Computed values

- InVO$_{4}$ (space group Cmmm): HSE06 calculated band gap 1.96 eV
- IrRh$_{2}$NiAl$_{4}$ (space group Pmm2): PBEsol volume 12.9 Å³/atom
- SrCaCo$_{2}$O$_{5}$ (space group Pmmm): PBEsol density of states within about 0.2 eV of the Fermi level 0.621 states/eV per atom, spin polarisation near the Fermi level -86.67 %, largest spin moment on one atom 2.032 μB
- SnPtSSe3 (space group Pm): HSE06@PBE calculated smallest direct gap 0.931 eV
- Pb$_{3}$S$_{2}$Se (space group P-3m1): PET-OMAD-S (machine-learned potential) energy of formation -0.54 eV/atom
- RuCuGa$_{4}$ (space group Pmmm): PBE+rVV10L (remark: doubtful: it includes the strain energy of another functional's geometry) energy of formation -0.11 eV/atom
- BaTaO3 (space group Pm-3m): PBEsol volume 13.6 Å³/atom
- CsSnI$_{2}$Br perovskite (space group P4/mmm): PET-MAD-S 1.6 (machine-learned potential) (remark: without LO-TO splitting) top optical phonon 56 cm-1
- Zn$_{4}$GeSiO$_{8}$ (space group I-4): SevenNet-l3i5+D3(BJ) (machine-learned potential) (remark: without LO-TO splitting) top optical phonon 867 cm-1
- Mo2Se3Te (space group P3m1), +1.5% uniaxial strain along [0001]: PBE+D3(BJ) volume 21.0 Å³/atom
- Al$_{3}$PAs$_{2}$ (space group Imm2), uniaxial strain ∥ [010]: +1%: PBEsol longest distance from Al to its first shell of neighbours 2.464 Å, mean transverse strain -0.263 %
- In$_{2}$PAs (space group P-4m2): GW (G0W0@PBE) calculated band gap 0.60 eV
- gamma-TiAl: r2SCAN density of states within about 0.2 eV of the Fermi level 0.781 states/eV per atom, mean Fermi velocity 4.154 10⁵ m/s, shear modulus (Hill average) 78.50 GPa, Young's modulus (Hill average) 193.8 GPa, elastic constant C11 213.2 GPa, elastic constant C12 66.62 GPa; vs expt.: TiAl (γ, P4/mmm): shear modulus 70.1 GPa, Young's modulus 175 GPa
- VWC$_{2}$ (space group P-6m2): r2SCAN density of states at the Fermi level 0.511 states/eV per atom, mean Fermi velocity 4.923 10⁵ m/s
- Al3AsSb2 (space group P3m1), -3% biaxial strain in the (11-20) plane: PBE0 calculated smallest direct gap 1.529 eV
- RbMg$_{4}$YAs$_{4}$ (space group P2/m): MACE-MPA-0 (machine-learned potential) lowest optical phonon at the zone centre (negative if imaginary) 71.50 cm⁻¹
- MgSb2O6 (space group P42/mnm), +3% biaxial strain in the (001) plane: PBE (remark: doubtful) mean electronic relative permittivity 4.454, long-wavelength refractive index (mean over directions) 2.111; vs expt.: unstrained MgSb2O6 (bystromite, P42/mnm): refractive index 1.885 (at 589 nm)
- Sb$_{4}$S$_{3}$Se$_{3}$ (space group Pm): PBE+D3(BJ) mean electron mass 0.46 m_e
- BiSbSeTe$_{2}$, two-dimensional crystal, +1.6% in-plane uniaxial strain perpendicular to the shortest lattice vector: PBEsol electron affinity 4.74 eV
- YSc$_{2}$GaN$_{4}$ (space group R3m): PBE density 5.339 g/cm³, mean distance to the nearest neighbour 2.257 Å, lattice constant a 3.246 Å, lattice constant c 31.15 Å, mean distance from the Ga site to its 6 nearest neighbours 2.217 Å
- 2H delafossite CuInO$_{2}$, -3.6% isotropic strain within the (0001) plane: MACE-MPA-0 (machine-learned potential) (remark: without LO-TO splitting) top optical phonon 648 cm-1; vs expt.: unstrained CuInO2 (3-layer polytype, R-3m): highest zone-centre phonon 678 cm⁻¹ (powder, Raman)
- Sn$_{3}$Ge$_{2}$Si (space group P3m1): revPBE density of states within about 0.2 eV of the Fermi level 0.144 states/eV per atom
- Al$_{2}$NAs (space group P3m1): PET-OMat-S (machine-learned potential) (remark: doubtful: it includes the strain energy of another functional's geometry) energy of formation -0.41 eV/atom
- VSiC$_{2}$ (space group P6$_{3}$mc), uniaxial strain ∥ [1-100]: -2.25%: MACE-MPA-0 (machine-learned potential) energy relative to the unstrained cell 4.001 meV/atom, uniaxial stress, positive in tension -4.984 GPa